Computed values

ordered Sr0.5Ca0.5S2 (P2/c) / optB88-vdW / volume: 24.6 Å³/atom
InGaS3 (Cmc21), ε_[100] = -3%, uniaxial / DFT-LDA / calculated band gap: 1.68 eV [lab value: unstrained InGaS3 (P61): band gap 2.73 eV (imaging spectroscopic ellipsometry)]
In6GaAs3Sb4 (Cm), at 4 GPa / SOGGA / volume: 28.4 Å³/atom
Ti2RhN (R-3m) / HISS / volume: 12.0 Å³/atom
zinc-blende GaN, ε_biax = -2% in the (110) plane / PET-MAD-S 1.6 (machine-learned potential) / energy relative to the unstrained cell: 12.05 meV/atom / mean in-plane stress, positive in tension: -8.690 GPa
MgYLu2O (P4/mmm) / GGA-PBEsol / formation energy: -1.20 eV/atom
Sc3InYN5 (Imm2) / HSE / calculated band gap: 1.61 eV
CsRbCd2Bi2 (P4mm) / MACE-MPA-0 (machine-learned potential) / volume: 39.4 Å³/atom
AlAsO4 (Cmcm) / HSE / calculated band gap: 5.03 eV
Au2InGaTe4 (I-4), at 8 GPa / MS0 / volume: 27.6 Å³/atom
CaPtP (P63/mmc) / GGA-PBEsol / volume: 19.6 Å³/atom
AlB2-type VB2 (P6/mmm), ε_[0001] = +1.5%, uniaxial / HSE / lowest optical phonon at the zone centre (negative if imaginary): 484.4 cm⁻¹
HfNbSi2As2 (P4mm) / r²SCAN / resistivity at 300 K: 23.9 μΩ cm
Co4HfNbSi4 (Cmmm), ε_[100] = +0.8%, uniaxial / HSE12s / volume: 12.6 Å³/atom
CsPbBr3 (I4/mcm) / r²SCAN / volume: 40.7 Å³/atom [lab value: CsPbBr3 (Pnma): volume 39.83 Å³/atom (diffraction)]
ordered Cd0.25Zn0.75Se (P-43m) / HSE / calculated band gap: 2.06 eV [lab value: Cd0.25Zn0.75Se (alloy, F-43m): band gap 2.46 eV (film, 15 K, photoluminescence)]
FeBiO4 (Cmmm) / r2SCAN+rVV10 / volume: 12.0 Å³/atom
Cu2InGaTe4 (I-42m) / N12 (remark: doubtful: the gap is so narrow that the bands may be crossed or inverted) / calculated smallest direct gap: 0.054 eV [lab value: Cu2InGaTe4 (alloy, I-42d): band gap 1.27 eV (film, optical absorption)]
PtPbSeTe (Pmn21) / optB88-vdW (remark: without LO-TO splitting) / highest zone-center phonon: 207 cm-1
RbLaSSe (R3m) / GGA-PBEsol / long-wavelength refractive index (mean over directions): 2.261 / birefringence (extraordinary less ordinary index): -0.303
CaClI (C2/m), ε_[001] = +1.5%, uniaxial / PBEsol+D3 / volume: 32.3 Å³/atom
NaCaLaCl6 (P3) / vdW-DF / calculated band gap: 3.52 eV
CdAlB4 (P6/mmm) / RPA@r2SCAN / formation energy: 0.15 eV/atom
GaAlB2N4 (R3m), +2% biaxial strain in the (0001) plane, other dimensions held / HSE / calculated smallest direct gap: 4.935 eV